{"compound": "L10 PtHg", "method": "vdW-DF2", "cell volume per atom [Å3/atom]": 20.6, "expt.": "volume 16.88 Å³/atom (diffraction)"}
{"compound": "half-Heusler TiNiSn", "method": "r2SCAN", "cell volume per atom [Å3/atom]": 17.2, "expt.": "volume 17.44 Å³/atom (diffraction)"}
{"compound": "rock-salt NaH", "method": "rev-vdW-DF2", "cell volume per atom [Å3/atom]": 13.9, "expt.": "volume 14.53 Å³/atom (diffraction)"}
{"compound": "trigonal Ag1 Se2 Tl1", "space_group": "P-31m", "method": "LDA", "remark": "it relaxed far from the starting structure", "cell volume per atom [Å3/atom]": 26.3, "expt.": "volume 28.01 Å³/atom (diffraction)"}
{"compound": "Ti₂SnC MAX phase", "method": "revPBE+D3", "cell volume per atom [Å3/atom]": 14.2}
{"compound": "demicheleite-(Br) (BiSBr)", "space_group": "Pnma", "method": "BLYP", "remark": "it relaxed far from the starting structure", "cell volume per atom [Å3/atom]": 41.8, "expt.": "volume 26.00 Å³/atom (diffraction)"}
{"compound": "Ta₄AlC₃ MAX phase", "method": "vdW-DF-cx", "cell volume per atom [Å3/atom]": 12.7, "expt.": "volume 12.64 Å³/atom (293 K, diffraction)"}
{"compound": "Heusler Pd₂ZrAl", "method": "PET-MAD (a learned potential that was trained on r2SCAN), at its own relaxed structure and not DFT's", "cell volume per atom [Å3/atom]": 16.6}
{"compound": "Ce3Al", "space_group": "P63/mmc", "method": "BLYP", "cell volume per atom [Å3/atom]": 28.3, "expt.": "volume 29.27 Å³/atom (diffraction)"}
{"compound": "C11b Hf₂Cu", "method": "BEEF-vdW", "cell volume per atom [Å3/atom]": 18.9, "expt.": "volume 18.64 Å³/atom (diffraction)"}
{"compound": "orthorhombic CuGeO₃", "space_group": "Pmma", "method": "r2SCANh", "cell volume per atom [Å3/atom]": 12.1, "expt.": "volume 11.98 Å³/atom (diffraction)"}
{"compound": "beta-Na2S2", "space_group": "P63/mmc", "method": "r2SCAN+D4", "cell volume per atom [Å3/atom]": 21.7, "expt.": "Na2S2 (R-3m): volume 26.23 Å³/atom (diffraction)"}
{"compound": "monoclinic Au1 Cl4 Rb1", "space_group": "C2/c", "method": "BLYP", "cell volume per atom [Å3/atom]": 35.8, "expt.": "volume 29.33 Å³/atom (diffraction)"}
{"compound": "rock-salt ThN", "space_group": "Fm-3m", "method": "PBE", "cell volume per atom [Å3/atom]": 17.3, "expt.": "volume 17.07 Å³/atom (diffraction)"}
{"compound": "orthorhombic Na1 O6 Sc1 Se2", "space_group": "Pnma", "method": "HSE06", "cell volume per atom [Å3/atom]": 14.6, "expt.": "volume 14.24 Å³/atom (298 K, diffraction)"}
{"compound": "tetragonal Nd10 O1 Se14", "space_group": "I4₁/acd", "method": "r2SCAN", "cell volume per atom [Å3/atom]": 25.7, "expt.": "volume 25.10 Å³/atom (293 K, diffraction)"}
{"compound": "triclinic Cs2 In2 O16 Te6", "space_group": "P-1", "method": "PBE", "cell volume per atom [Å3/atom]": 19.4, "expt.": "volume 17.95 Å³/atom (298 K, diffraction)"}
{"compound": "Be2C", "space_group": "Fm-3m", "method": "PBEsol", "cell volume per atom [Å3/atom]": 6.7, "expt.": "volume 6.77 Å³/atom (diffraction)"}
{"compound": "tetragonal Al1 Cu1 Te2", "space_group": "I-42d", "method": "HSE06+D3", "cell volume per atom [Å3/atom]": 26.3}
{"compound": "Na2O2", "space_group": "P-62m", "method": "r2SCAN", "cell volume per atom [Å3/atom]": 12.1, "expt.": "volume 12.40 Å³/atom (diffraction)"}
{"compound": "monoclinic Hg3 Se4 Tl2", "space_group": "C2/c", "method": "vdW-DF3-opt2", "cell volume per atom [Å3/atom]": 28.0, "expt.": "volume 27.26 Å³/atom (293 K, diffraction)"}
{"compound": "L21 Co₂TiAl", "method": "vdW-DF-cx", "cell volume per atom [Å3/atom]": 12.0}
{"compound": "cubic Ce1 Ir2", "space_group": "Fd-3m", "method": "HSE06+D3", "cell volume per atom [Å3/atom]": 17.1}
{"compound": "triclinic O11 Pb2 Se2 V2", "space_group": "P-1", "method": "revPBE", "cell volume per atom [Å3/atom]": 16.0, "expt.": "volume 14.04 Å³/atom (293 K, diffraction)"}
{"compound": "monoclinic Ba2 O11 Te2 V2", "space_group": "P2₁/m", "method": "r2SCANh", "cell volume per atom [Å3/atom]": 16.3, "expt.": "volume 16.18 Å³/atom (293 K, diffraction)"}
{"compound": "orthorhombic B1 Fe1 O4 Pb1", "space_group": "Pnma", "method": "revTPSS", "cell volume per atom [Å3/atom]": 12.4, "expt.": "volume 12.39 Å³/atom (293 K, diffraction)"}
{"compound": "monoclinic double perovskite Sr₂YbNbO₆", "method": "r2SCAN+rVV10", "cell volume per atom [Å3/atom]": 13.7, "expt.": "volume 13.83 Å³/atom (295 K, diffraction)"}
{"compound": "ThSi2-type BaGe₂", "space_group": "I4₁/amd", "method": "r2SCAN-L", "cell volume per atom [Å3/atom]": 28.1, "expt.": "volume 27.76 Å³/atom (diffraction)"}
{"compound": "monoclinic Cl5 Ta1", "space_group": "C2/m", "method": "PBE+D3", "cell volume per atom [Å3/atom]": 27.0, "expt.": "volume 26.38 Å³/atom (193 K, diffraction)"}
{"compound": "filled skutterudite PrFe₄P₁₂", "method": "r2SCANh", "cell volume per atom [Å3/atom]": 13.8, "expt.": "volume 14.03 Å³/atom (diffraction)"}
{"compound": "monoclinic Ba₂TiO₄", "method": "r2SCAN", "cell volume per atom [Å3/atom]": 17.8, "expt.": "volume 17.61 Å³/atom (diffraction)"}
{"compound": "tetragonal Ca2 Mg1 O7 Si2", "space_group": "P-42₁m", "method": "HSE06", "cell volume per atom [Å3/atom]": 12.8, "expt.": "volume 12.82 Å³/atom (348 K, diffraction)"}